GaAl2N3 (I-4m2) was studied in DFT (r2SCAN), where its a-axis length equals 3.124 angstrom, its c lattice constant equals 13.21 angstrom, its crystal density equals 4.269 g/cm³, its average nearest-neighbor distance equals 1.900 angstrom, its minimum distance from Ga to its nearest neighbors equals 1.948 angstrom and its first-shell Ga bond distance (max.) equals 1.948 angstrom.
Nb₂Ta₂GeSi (P4mm) was studied in SevenNet-0 (machine-learned potential) (remark: doubtful: the cell is unstable against strain in DFT), where its elastic stiffness constant C44 equals 54.79 GPa and its VRH Poisson's ratio equals 0.412.
Within PET-MAD-S 1.6 (machine-learned potential), Ag₂KFrTe₂ (P-3m1) (remark: without LO-TO splitting) is found to have a highest optical phonon frequency at Γ of 130 1/cm.
Within hybrid DFT (HSE06), CdI₂Cl (C2) is found to have a calculated bandgap energy of 2.76 eV.
YGa (Cmcm) was studied in MACE-MPA-0 (machine-learned potential), where its cell volume per atom equals 24.1 A^3/atom. Experiment gives YGa (Cmcm) a volume of 23.79 Å³/atom (diffraction).
Li2Ga2Se3Te (C2) (+2% biaxial strain in the (010) plane) was studied in DFT (r2SCAN), where its static k value equals 8.6.
AlGa₂Sr₂ (Immm) was studied in HSE12s, where its cell volume per atom equals 28.5 A^3/atom.
AuLuO₂ (P6₃/mmc) was studied in N12, where its direction-averaged hole mass mh (harmonic mean) equals 0.774 m₀, its polycrystalline shear modulus in the Voigt-Reuss-Hill approximation equals 34.50 GPa, its Young's modulus E in the Hill approximation equals 95.13 GPa, its elastic stiffness constant C11 equals 189.0 GPa and its elastic stiffness constant C12 equals 66.09 GPa.
KTlAu4Nb2S8 (Pm) was studied in vdW-DF-C09, where its direction-averaged hole mass mh (harmonic mean) equals 0.849 m₀.
Within hybrid DFT (HSE06), GaIr₂Nb (I4/mmm) is found to have a cell volume per atom of 14.9 A^3/atom.
Zn₃AuPd₂ (P4/mmm) was studied in optB86b-vdW, where its cell volume per atom equals 14.7 A^3/atom.
Within DFT (r2SCAN), Sn7Se2Te5 (C2/m) (remark: doubtful: it includes the strain energy of another functional's geometry) is found to have a ΔEf of -0.28 eV/atom.
Within PET-OMat-S+D3(BJ) (machine-learned potential), TaRbSBr₄ (C2) is found to have a lowest optical-branch frequency at the BZ center (negative for an imaginary mode) of 41.73 1/cm.
Within DFT (r2SCAN), ZrMo2Se8 (C2/m) is found to have an electronic density of states near the Fermi level (within about 0.4 eV) of 0.504 states/eV per atom.
Within hybrid DFT (HSE06), PdMn₇ (Im-3m) is found to have a lowest optical-branch frequency at the BZ center (negative for an imaginary mode) of -30.02 1/cm.
La2Si3 (Imm2) was studied in r²SCAN-L, where its electronic density of states near the Fermi level (within about 0.2 eV) equals 0.368 states/eV per atom.
skippenite (Bi2Se2Te) (R-3m) (+1.2% shear strain between [1-100] and [11-20]) was studied in r²SCAN+D3(BJ) (remark: without LO-TO splitting), where its highest optical phonon frequency at Γ equals 172 1/cm. Experimentally, unstrained Bi2Se2Te (rhombohedral tetradymite-type, R-3m) has a highest zone-centre phonon of 159 cm⁻¹ (300 K, polarised micro-Raman).
Within DFT-PBEsol, VCa₅O₆ (C2/m) ([010] axis strained uniaxially by -2%) (remark: not the ground state) is found to have a maximum local spin moment of 2.232 μ_B, a ΔE vs. the undeformed cell of 3.202 meV per atom and a uniaxial tensile stress (negative in compression) of -4.067 GPa.
Ba3As2O8 (R-3m) (on the lattice of Ba3V2O8) was studied in DFT (r2SCAN) (remark: doubtful: two programs disagree under PBEsol), where its mean bond length between the As site and its 4 nearest neighbours equals 1.696 angstrom.
Within SG4, HgCdMg₂SSe₃ (Amm2) (remark: doubtful) is found to have a mean clamped-ion dielectric constant of 6.636 and a direction-averaged n(0) of 2.576.
Be₃Cd₃Se₅Te (P3m1) was studied in GW (G0W0 from HSE06), where its calculated bandgap energy equals 2.37 eV.
GaY₃N (Pm-3m) was studied in r²SCAN-L, where its electronic density of states near the Fermi level (within about 0.2 eV) equals 0.383 states/eV per atom.
Within LMBJ, CeSnO4 (P4/mmm) (-4.5% biaxial strain in the (001) plane) is found to have a calculated bandgap energy of 2.01 eV.
In₂CaSe₄ (I422) was studied in DFT-PBEsol (remark: without LO-TO splitting), where its highest optical phonon frequency at Γ equals 243 1/cm.
Within RS-DDH, Sr2GeO4 (I4/mmm) is found to have a calculated bandgap energy of 5.46 eV.
Cd2HgZnS4 (R3m) (+1% uniaxial strain along [1-100]) was studied in DFT-PBEsol, where its ΔE vs. the undeformed cell equals 0.389 meV per atom and its uniaxial tensile stress (negative in compression) equals 0.536 GPa.
Within DFT (r2SCAN), MgHg2SSe2 (Cmc21) is found to have a direction-averaged hole mass mh (harmonic mean) of 0.266 m₀.
Cd₃Se₂Te (P3m1) was studied in PBE0, where its calculated direct band gap equals 1.605 eV.
KHI2 (C2/c) was studied in DFT-PBEsol, where its cell volume per atom equals 37.7 A^3/atom.
Within HSE12s, rhombohedral lanthanum orthoferrite is found to have a total magnetic moment per atom of 1.00 μ_B/atom. In the lab, LaFeO3 (orthorhombic perovskite, Pnma) shows a saturation moment per atom of 0.0088 μB (single crystal, in a saturating field, weak ferromagnetic moment of canted antiferromagnet, bulk).
HfMoB4 (P6/mmm) was studied in PET-OMAD-S (machine-learned potential), where its ΔEf equals -0.69 eV/atom.
Within hybrid DFT (HSE06), PdNbGe (P-62m) is found to have an electronic density of states near the Fermi level (within about 0.2 eV) of 0.556 states/eV per atom.